According to r2SCAN, the (110) surface of Ta3N5 [Cmcm] has an ionization energy of 5.71 eV. As measured, Ta3N5 (orthorhombic, Cmcm) has an ionisation energy of 6.2 eV (nanostructure, UPS). At the r²SCAN0 level, ScBa31O31N [P4mm] shows a calculated energy gap of 3.24 eV. According to r²SCAN+D4, CuGaAlO4H [Pmn2_1] has a calculated energy gap of 2.27 eV. At the r2SCAN level, WCa2TeO8 [P2] shows a shear elastic modulus of 45 GPa and a Young's modulus E of 119 GPa. At the r2SCAN level, NiTaB (112) [Pnma] (no spin) shows a surface formation energy of 3.28 J/m^2. At the r²SCAN+U level, MnSO4 [Cmcm] shows a density of 3.44 g cm⁻³ and an E_hull (compound itself excluded from the hull) of -130 meV atom⁻¹. As measured, it has a density of 3.46 g/cm³ (α, X-ray density, from lattice constants). According to r2SCAN, AlNiNb [F-43m] has a net magnetic moment μ of 0.00 μB per atom. At the r2SCAN level, a neutral Pt vacancy defect (Vac(Pt)) in Al2Pt3Th [P6/mmm] (Pt-rich) shows an E_form of 2.33 eV. At the r²SCAN+rVV10 level, Cd2RbCsBrCl5 (201) [Pmc2_1] shows a surface formation energy of 0.34 J/m^2. According to r²SCAN+rVV10, BiAlTe3 [P21/m] has a net magnetic moment μ of 0.00 μB per atom. According to HSE06, Mg2HgI6 [P-1] has a formation energy of -0.93 eV per atom. According to r2SCAN, the (116) surface of Mn7Si2B6 [I-4m2] has a vacuum work function of 4.76 eV. According to r2SCAN, Ni6RhCu [Fm-3m] has a shear elastic modulus of 97 GPa and a Young's modulus E of 252 GPa. According to r²SCAN+rVV10, Ti4RbO3N2 [R-3m] has a density of 5.38 g cm⁻³, an E_hull (compound itself excluded from the hull) of 76 meV atom⁻¹, an atomisation energy per atom of 6.26 eV per atom and a D(EF) of 0.29 per eV per atom. According to HSE06, YSc7V7O32N [Fmm2] has a calculated energy gap of 3.95 eV. At the r²SCAN+rVV10 level, VMg2S3 [P-3m1] shows a net magnetic moment μ of 0.17 μB per atom. According to r2SCAN, W4GeSi5 (001) [Pmma] has a surface formation energy of 1.85 J/m^2. According to r²SCAN+rVV10, Bi2SrSe4 [Pnma] has a volume of 29.2 A^3/atom. According to r²SCAN+rVV10, PtSr2O3 [Imm2] has a bulk modulus B0 of 117 GPa. According to r2SCAN, RuNiAc [Imma] (remark: the magnetic order is undecided) has a largest local moment of 0.15 μ_B, a volume magnetization μ0M of 0.03 T, an absolute DOS spin polarization at EF of 14 % and an energy gain of the FM state over the most stable alternative spin configuration of 2 meV per magnetic atom. According to r2SCAN, VB2 [R-3m] has a formation energy of -0.68 eV per atom. As measured, VB2 (P6/mmm) has a formation enthalpy of -212 kJ/mol (at 298 K, by solute-solvent drop calorimetry). At the r²SCAN+rVV10 level, Mg3In2AlP3Se2S [Pmn21] shows a calculated energy gap of 2.26 eV. According to r²SCAN+rVV10, Ac2SiO4Te (010) [Pbcm] has a semilocal ionisation potential IP = E_vac − EV of 5.05 eV and an electron affinity Eea calculated with a semilocal XC functional of 1.97 eV. At the r²SCAN+rVV10 level, ZnSe [Pbam] shows a formation energy of -0.81 eV per atom. In experiments on ZnSe (F-43m), the formation enthalpy is -163 kJ/mol (298 K). According to r2SCAN, Ni3Co10Si30 [R-3m] has a calculated energy gap of 0.00 eV. At the r2SCAN level, AlWB MAB phase (170) shows a vacuum work function of 4.43 eV. At the r2SCAN level, BaPdO2 [Pnma] shows a net magnetic moment μ of 0.00 μB per atom. According to PBEsol, the (110) surface of CaRhGe3 [Pm-3n] (remark: perhaps lowered by a distortion) has a surface formation energy of 1.03 J/m^2. At the RPA, on RPBE's structures level, InAu4Ag4 (001) [C2/m] (sites: 1) shows a ΔE_ads of OH at the RPA level of 0.43 eV. According to r²SCAN+D4, GeSe (310) [Pnnm] has a surface formation energy of 0.29 J/m^2. At the r2SCAN level, Sn12GdSr2RbO16 [P3] shows a shear elastic modulus of 19 GPa and a Young's modulus E of 48 GPa. At the r2SCAN level, Zr4N5 [I4/m] shows an average surface energy of the equilibrium crystal shape of 1.27 J/m^2, a largest {hkl} Wulff area fraction of 59 %, an equilibrium morphology flatness of 1, an elongation of the crystal's equilibrium form of 1.04, a Wadell sphericity of the Wulff polyhedron of 0.84 and a formation energy at a particle size of 5 nm of -1.640 eV per atom.